Formula & Space group & Method & Remark & Volume [Å³ per atom] & measured \\
\hline
ZrOsFeSn & P$\bar{4}$3m, #215 & PET-OMat-S (machine-learned potential) & - & 16 & - \\
HfZr$_2$Pt$_2$NiAl$_3$ & Amm2, #38 & r2SCAN+rVV10 & - & 17 & - \\
Pt4Zn2SiGe & Pm & GGA-PBEsol & - & 16 & - \\
Pd6AlIn & Fm-3m & optB86b-vdW & - & 15 & - \\
V$_7$Ir & Im$\bar{3}$m, #229 & MACE-MPA-0 (machine-learned potential) & - & 14 & - \\
Ba2FeNbO6 & Fm-3m & GGA-PBEsol & not the ground state & 13 & - \\
SnZrS$_3$ & Pnma, #62 & r2SCAN+D3(BJ) & - & 24 & volume = 23.63 Å³/atom (295 K, diffraction) \\
ordered BaHf$_{0.5}$Zr$_{0.5}$Sn$_2$O$_7$ & C2, #5 & SG4 & - & 16 & - \\
K2Al2SeS3 & P1 & r2SCAN meta-GGA & - & 28 & - \\
ordered Cd$_{0.8}$Hg$_{0.2}$Se$_{0.2}$Te$_{0.8}$ & Cm, #8 & GGA-PBEsol & - & 33 & - \\
Pd$_4$Cu$_3$Al$_2$ & P$\bar{3}$m1, #164 & EAM (force field) & - & 14 & - \\
Cd2ZnWO6 & P21/c & GGA-PBEsol & - & 11 & - \\